How well do first-principles methods describe hibonite (CaAl12O19)?

Formation energy: calculated: DFT (r2SCAN) -3.31 eV/atom; hybrid DFT (HSE06) -3.151 eV/atom; r2SCAN+rVV10 -3.367 eV/atom; r2SCAN0 -3.386 eV/atom | measured: -10720 kJ/mol, or -3.473 eV/atom (formation enthalpy, 298 K, alkali borate solution calorimetry at 1063 K); -10700 kJ/mol, or -3.4669 eV/atom (formation enthalpy, hibonite, 298 K)
Density: calculated: r2SCAN0 3.87 g/cm³; DFT (r2SCAN) 3.79 g/cm³; r2SCAN+rVV10 3.81 g/cm³; hybrid DFT (HSE06) 3.81 g/cm³ | measured: 3.69 g/cm³ (hibonite); 3.78 g/cm³ (theoretical density); 3.79 g/cm³